* ZrSiC<sub>2</sub> (No. 156): DFT-PBEsol lowest q = 0 optical phonon frequency ν<sub>opt</sub> (minus sign if imaginary) 165.6 cm⁻¹
* PtIr<sub>2</sub>Si<sub>4</sub> (No. 166), at 3 GPa: DFT (r2SCAN) lowest q = 0 optical phonon frequency ν<sub>opt</sub> (minus sign if imaginary) 58.92 cm⁻¹
* CsKSe (F-43m): r²SCANh calculated bandgap energy 2.70 eV
* YCu<sub>2</sub>Pb (No. 225): DFT-PBEsol mass per unit volume 9.529 g/cm3, average distance from each atom to its closest neighbor 2.882 Å, lattice parameter a 6.657 Å, average Pb-site bond length (8 nearest neighbors) 2.882 Å
* ScAgGa<sub>2</sub> (No. 123): OFR2 ΔE<sub>f</sub> -0.39 eV per atom
* MgBe<sub>4</sub>SSe<sub>4</sub> (No. 119): DFT-PBEsol ΔE<sub>f</sub> -0.89 eV per atom
* germanium (No. 65): SG4 mean atomic volume 18.1 Å3/atom; vs observed: Ge (Fd-3m): volume 22.64 Å³/atom (298 K, diffraction)
* CaScTaCu<sub>2</sub> (No. 119): PET-MAD-S 1.6 (machine-learned potential) (remark: doubtful: it relaxed to a cell whose proportions differ from the given one's by over 8%) elastic stiffness coefficient c<sub>44</sub> 34.74 GPa, ν (Hill average) 0.340, longitudinal acoustic velocity (polycrystalline average) 4.207 km/s, transverse sound velocity v<sub>t</sub> of the polycrystalline aggregate 2.072 km/s, Debye temperature (elastic) 255.0 K
* Mg2C (Fm-3m), +3% biaxial strain in the (001) plane: BLYP (remark: doubtful) static dielectric constant 21.6
* HfTi<sub>2</sub>SiC<sub>4</sub> (No. 156), (0001) biaxial strain, ε = -0.8%: DD-RSH-CAM calculated bandgap energy 1.18 eV
* Cr<sub>4</sub>NiGaS<sub>8</sub> (No. 216): DFT-PBEsol mean atomic volume 16.4 Å3/atom
* KRbLaSbSe<sub>4</sub> (No. 10): DFT-PBEsol Debye temperature (elastic) 215.2 K
* LaPt<sub>2</sub>Sn (No. 166): vdW-DF2 D(E) averaged from about 0.2 eV below to about 0.2 eV above E<sub>F</sub> 0.673 states/eV per atom
* TiNb<sub>2</sub>Mo (No. 225): DFT (LDA) bulk modulus B<sub>0</sub> 195 GPa
* carbon diselenide (No. 64), at 3 GPa: rVV10 mean atomic volume 23.4 Å3/atom
* In3AlAs4 (R3m): hybrid DFT (HSE06) ΔE<sub>f</sub> -0.41 eV per atom
* Sc<sub>3</sub>Se<sub>2</sub>O<sub>2</sub> (No. 12): DFT (r2SCAN) ΔE<sub>f</sub> -2.58 eV per atom
* Mg<sub>2</sub>HfO<sub>4</sub> (No. 12), (100) biaxial strain, ε = -2.25%: SevenNet-l3i5 (machine-learned potential) strain-induced change in total energy 10.04 meV atom⁻¹, average in-plane stress (tensile positive) -5.499 GPa
* ScZrIn (Cmcm): DFT (r2SCAN) lattice parameter a 5.037 Å, b-axis lattice constant 8.728 Å, c-axis lattice parameter 6.152 Å, mass per unit volume 6.165 g/cm3, average distance from each atom to its closest neighbor 2.964 Å, average distance from Zr to its 14 nearest neighbors 3.260 Å
* Ta<sub>3</sub>Ga<sub>2</sub>B<sub>2</sub> (No. 71): HSE12 (remark: doubtful: the cell and its end members may not have kept one structure) energy relative to the composition-weighted average of Ta<sub>3</sub>B<sub>4</sub> and Ta<sub>3</sub>Ga<sub>4</sub> in their Immm forms 225.2 meV atom⁻¹
* PbZnSSe (No. 156): DFT-PBEsol (remark: doubtful) static dielectric constant 19.4
* selenium trioxide (No. 182): PBEsol+D3(BJ) mean atomic volume 9.2 Å3/atom; vs observed: SeO3 (P-421c): volume 15.32 Å³/atom (diffraction)
* KCaI<sub>2</sub>Br (No. 1), (001) biaxial strain, ε = +3%: DFT-PBEsol mean atomic volume 41.8 Å3/atom
* Na<sub>2</sub>Au<sub>2</sub>Ba<sub>2</sub>Te<sub>3</sub>Se (No. 1): DFT (LDA) (remark: doubtful: it includes the strain energy of another functional's geometry) ΔE<sub>f</sub> -0.99 eV per atom
* La<sub>2</sub>AlZn (No. 65): DFT (r2SCAN) mean atomic volume 27.1 Å3/atom
* Mg<sub>3</sub>Pt<sub>2</sub>Au (No. 123): DFT-PBEsol D(E) averaged from about 0.2 eV below to about 0.2 eV above E<sub>F</sub> 0.251 states/eV per atom, modulus of rigidity (Hill average) 52.24 GPa, Young's modulus E in the Hill approximation 136.7 GPa, elastic stiffness coefficient c<sub>11</sub> 180.6 GPa, elastic stiffness coefficient c<sub>12</sub> 79.59 GPa, elastic stiffness coefficient c<sub>13</sub> 101.7 GPa
* AlBP<sub>2</sub> (No. 160), -1% uniaxial strain parallel to [0001]: DFT-PBEsol lowest q = 0 optical phonon frequency ν<sub>opt</sub> (minus sign if imaginary) 126.2 cm⁻¹, direction-averaged lattice contribution to the thermal conductivity at 300 K 60.42 W m⁻¹ K⁻¹, phonon thermal conductivity perpendicular to the c-axis at 300 K 61.66 W m⁻¹ K⁻¹, phonon thermal conductivity along the c-axis at 300 K 57.96 W m⁻¹ K⁻¹, direction-averaged lattice contribution to the thermal conductivity at 300 K with every element isotopically pure 61.24 W m⁻¹ K⁻¹
* HgZnPb<sub>2</sub>Bi<sub>4</sub> (No. 82): DFT (r2SCAN) (remark: without LO-TO splitting) maximum zone-center phonon frequency (no LO-TO splitting) 157 cm⁻¹
* GaAlN<sub>2</sub> (No. 129), (001) biaxial strain, ε = -0.8%: revTPSS mean atomic volume 8.8 Å3/atom
* vacancy-ordered double perovskite rubidium hexachloropalladate (No. 225): DFT (r2SCAN) calculated minimum direct energy gap 1.460 eV
* titanium ditelluride (No. 186), (0001) biaxial strain, ε = +4.5%: rVV10 mean atomic volume 30.0 Å3/atom; vs observed: unstrained TiTe2 (P-3m1): volume 26.76 Å³/atom (diffraction)
* Cd2Hg3Se5 (R3m): PBE0+SOC mean atomic volume 29.0 Å3/atom